Simulation summary

LDA gives AlCu in Pm-3m an atomic volume of 12.5 Å³ per atom. Experimentally, AlCu (C2/m) has a volume of 14.03 Å³/atom (diffraction).